- CoNi [P$\bar{6}$m2, hexagonal]: BEEF-vdW magnetic moment 1.14 μB per atom [experimental value: Co0.5Ni0.5 (alloy, Fm-3m): saturation moment per atom 1.14 μB]
- Ba$_{2}$UCuO$_{6}$(1 0 0) surface [I4/m, tetragonal], d$_{slab}$ = 11.4 Å: GGA-PBEsol magnetic moment 0.10 μB per atom
- La$_{5}$CS$_{4}$, film with its surfaces parallel to the (110) planes, film thickness ~13 Å, {210}-oriented with respect to the parent cubic axes, Ce in place of the outermost La: r²SCAN magnetic moment 0.11 μB per atom
- HoTiGe [P4/nmm]: r²SCAN magnetic moment 1.76 μB per atom
- tetragonal antiperovskite Cr$_{3}$NAs(1 0 0) surface, d$_{slab}$ = 5.3 Å: r²SCAN (remark: doubtful: the cells may be in different spin or electronic states, so their differences needn't come from the stated change) magnetic moment 0.80 μB per atom
- AgMnBr₃ (silver manganese bromide) [C2/m, No. 12], (110) surface plane, film thickness 11.5 Å: GGA-PBEsol magnetic moment 1.00 μB per atom
- V$_{2}$Fe$_{2}$PtNi$_{3}$ [I4mm, tetragonal]: GGA-PBEsol magnetic moment 0.80 μB per atom
- Co$_{3}$Pt$_{4}$Ni$_{2}$ [C2/m, monoclinic]: GGA-PBEsol magnetic moment 0.91 μB per atom
- MnPt$_{2}$Pd$_{6}$ [C2/m, monoclinic]: HISS (remark: not the ground state) magnetic moment 0.85 μB per atom
- K$_{2}$PuCl$_{6}$(1 1 0) surface [C2/m, monoclinic], d$_{slab}$ = 17.6 Å: HSE magnetic moment 0.44 μB per atom
- TaMn$_{2}$B$_{4}$(0 1 0) surface [Immm, orthorhombic], d$_{slab}$ = 4.7 Å: r²SCAN magnetic moment 0.59 μB per atom
- KGdTe$_{4}$(1 0 0) surface [P4/nbm, tetragonal], d$_{slab}$ = 10.1 Å: r²SCAN magnetic moment 1.17 μB per atom
- Fe$_{3}$Co$_{2}$Ni$_{7}$(0 0 1) surface [C2, monoclinic], d$_{slab}$ = 12.1 Å: BEEF-vdW magnetic moment 1.32 μB per atom
- Mn3Co4Ga [I4/mmm], (100) surface, 4.0 Å film: HSE magnetic moment 2.51 μB per atom
- MnAl(1 1 0) surface [Pm$\bar{3}$m, cubic], d$_{slab}$ = 10.3 Å: optB86b-vdW magnetic moment 1.32 μB per atom
- CaRhO$_{3}$ [Cmcm, orthorhombic]: vdW-DF-C09 magnetic moment 0.01 μB per atom
- MnBiS$_{2}$Cl [Pnma, orthorhombic]: r²SCAN (remark: not the ground state) magnetic moment 1.00 μB per atom
- L12 Fe3Pt [Pm-3m]: HSE magnetic moment 2.42 μB per atom [experimental value: saturation moment per atom 2.2 μB (Cu3Au (L1_2) type, ordered, extrapolated to 0 K, magnetization)]
- rock-salt PuSb: GGA-PBEsol magnetic moment 2.50 μB per atom [experimental value: saturation moment per atom 0.34 μB (single crystal, 5 K, SQUID magnetization)]
- FeCo$_{4}$Pt(10$\bar{1}$0) surface [P6/mmm, hexagonal], d$_{slab}$ = 10.4 Å: GGA-PBEsol magnetic moment 1.66 μB per atom
- Li$_{2}$RuBr$_{6}$ [R$\bar{3}$, rhombohedral]: DFT-LDA magnetic moment 0.22 μB per atom
- FeCo$_{3}$Pd$_{2}$(10$\bar{1}$0) surface [P$\bar{3}$m1, trigonal], d$_{slab}$ = 4.5 Å: HSE magnetic moment 1.68 μB per atom
- CeScSb [I4/mmm, tetragonal]: GGA-PBEsol magnetic moment 0.60 μB per atom
- Pr$_{2}$O$_{2}$Te [I4/mmm, tetragonal]: HSE magnetic moment 0.80 μB per atom